MACE-MPA-0 (machine-learned potential) predicts that C6Ti5V (space group C2/m) ((100)-plane biaxial strain: +1.5%) has a volume of 10.1 Å³ per atom.
MACE-MPA-0 (machine-learned potential) gives BaCuSbTe3 (space group P21/m) (remark: without LO-TO splitting) a highest zone-center phonon frequency of 151 cm⁻¹.
PBEsol+DMFT gives Au3Mn2Zn (space group Cmmm) a calculated band gap of 0.00 eV.
DFT-PBEsol gives Zn4SSe2Te (space group Pmm2) a shear modulus (Hill average) of 28.71 GPa, a Young's modulus (Hill average) of 74.81 GPa, a Poisson's ratio (Hill average) of 0.303, a longitudinal speed of sound in a polycrystal of 4.392 km/s and a transverse speed of sound in a polycrystal of 2.335 km/s.
DFT-PBEsol predicts that CaN6 (space group Fddd) (-2.4% biaxial strain in the (100) plane) has an energy relative to the unstrained cell of 4.269 meV/atom and a mean in-plane stress, positive in tension of -2.057 GPa.
SevenNet-l3i5 (machine-learned potential) predicts that SSe3Sr6Te2 (space group C2/m) has a lowest optical phonon at the zone centre (negative if imaginary) of 40.58 cm⁻¹.
DFT-r2SCAN predicts that Al7P6Sb (space group Cm) has a formation energy of -0.65 eV per atom.
PET-OMat-S (machine-learned potential) predicts that NdNiAl2 (space group Cmcm) (-2% uniaxial strain along [001]) has an energy relative to the unstrained cell of 2.201 meV/atom and a uniaxial stress, positive in tension of -1.852 GPa.
EAM (force field) predicts that CuNi2Zr3 (space group P4/mmm) has a bulk modulus of 123 GPa.
DFT-HSE06 predicts that InPd3Sn2 (space group P6/mmm) has a density of states within about 0.2 eV of the Fermi level of 0.186 states/eV per atom.
PET-OMat-S (machine-learned potential) gives Fe4Ga3Ge (space group P4/mmm) an elastic constant C44 of 81.99 GPa, a Poisson's ratio (Hill average) of 0.327, a longitudinal speed of sound in a polycrystal of 5.468 km/s, a transverse speed of sound in a polycrystal of 2.773 km/s and an elastic Debye temperature of 403.1 K.
DFT-PBEsol gives Lu3Sb4Sc (space group Pm-3m) (uniaxial [111] strain of -1.5%) (remark: doubtful) an energy relative to the unstrained cell of 0.071 meV/atom.
PET-OMAD-S (machine-learned potential) gives wurtzite-derived Mg2N3P (uniaxial [010] strain of +1.2%) a volume of 10.9 Å³ per atom. Experimentally, unstrained Mg2N3P (Cmc21) has a volume of 10.87 Å³/atom (diffraction).
DFT-r2SCAN gives AgCu4Ga2LiS8 (space group Amm2) ((010)-plane biaxial strain: +1%) a longest distance from Ga to its first shell of neighbours of 2.309 Å and a strain normal to the (010) plane of -1.197 %.
DFT-HSE06 gives In3Al3P4As2 (space group P3m1) (+2% biaxial strain in the (0001) plane) a lattice constant a of 4.144 Å, a lattice constant c of 19.79 Å, a density of 3.945 g/cm³, a mean distance to the nearest neighbour of 2.476 Å, a shortest distance from As to its first shell of neighbours of 2.447 Å and a longest distance from As to its first shell of neighbours of 2.587 Å.
SevenNet-0 (machine-learned potential) gives BaIO6Y (space group P312) a bulk modulus of 70 GPa.
DFT-PBEsol gives CeCoRu (space group Imma) a density of 10.55 g/cm³, a mean distance to the nearest neighbour of 2.606 Å, a lattice constant b of 5.339 Å, a lattice constant c of 7.495 Å and a mean distance from the Co site to its 6 nearest neighbours of 2.511 Å.
PET-OMat-S (machine-learned potential) predicts that AlCu3Ni3Rh (space group R3m) has a formation energy of -0.09 eV per atom.
DFT-HSE06 predicts that Hf2N4TiZr (space group Pmmm) has a density of states within about 0.2 eV of the Fermi level of 0.285 states/eV per atom, a shear modulus (Hill average) of 174.1 GPa, a Young's modulus (Hill average) of 433.5 GPa, a Poisson's ratio (Hill average) of 0.245, a longitudinal speed of sound in a polycrystal of 7.074 km/s and a transverse speed of sound in a polycrystal of 4.113 km/s.
vdW-DF-C09 gives LaNa3Se3 (space group R-3) (remark: doubtful: it includes the strain energy of another functional's geometry) a formation energy of -1.46 eV per atom.
r2SCAN+D3(BJ) gives chlorotrifluoromethane (CClF3) (space group Cmc21) (pressure: 3 GPa) a volume of 13.1 Å³ per atom.
DFT-HSE06 predicts that zirconium dodecaboride (ZrB12) (space group Fm-3m) (biaxially strained by +2% in the (001) plane, cell otherwise fixed) has a density of states within about 0.4 eV of the Fermi level of 0.089 states/eV per atom, an energy relative to the unstrained cell of 11.38 meV/atom and a mean in-plane stress, positive in tension of 11.40 GPa.
DFT-PBEsol predicts that Ge3VW4 (space group I4/mcm) ((001)-plane biaxial strain: -1.5%) has a calculated band gap of 0.00 eV.
LAK predicts that Ag2CoSc3 (space group P4/mmm) ((001)-plane biaxial strain: +1.5%) has a calculated band gap of 0.00 eV.
DFT-r2SCAN gives Ca2Sb2Zn (space group C2/m) a volume of 27.4 Å³ per atom.
mTASK predicts that C3Y4 (space group I-43d) (pressure: 3 GPa) has a mean electron effective mass of 0.23 electron masses.
PBEsol+DMFT predicts that BCo2Fe (space group Pnma) (biaxially strained by +2.4% in the (010) plane, cell otherwise fixed) has a largest lasting moment of a d shell in the paramagnet of 2.117 μB and a largest instantaneous moment of a d shell of 2.518 μB.
PBEsol+DMFT predicts that CrPt12Sn3 (space group P4/mmm) (lattice fixed to that of CrNi12Sn3) has a largest lasting moment of a d shell in the paramagnet of 2.626 μB and a largest instantaneous moment of a d shell of 3.060 μB.
DFT-HSE06 predicts that Be3Mg2SSe4 (space group R3m) has a calculated smallest direct gap of 3.711 eV.
r2SCAN+rVV10 gives Hg2Pb3S5 (space group R3m) a volume of 26.5 Å³ per atom.
DFT-r2SCAN predicts that RuSi2Zr6 (space group P-62m) has a density of states within about 0.2 eV of the Fermi level of 1.056 states/eV per atom, a shear modulus (Hill average) of 45.30 GPa, a Young's modulus (Hill average) of 121.5 GPa, an elastic constant C11 of 197.3 GPa, an elastic constant C12 of 73.27 GPa and an elastic constant C13 of 117.2 GPa.
DFT-HSE06 gives GaNi5P (space group P4/mmm) ((100)-plane biaxial strain: -1%) a density of states within about 0.2 eV of the Fermi level of 0.096 states/eV per atom, an energy relative to the unstrained cell of 2.155 meV/atom and a mean in-plane stress, positive in tension of -3.148 GPa.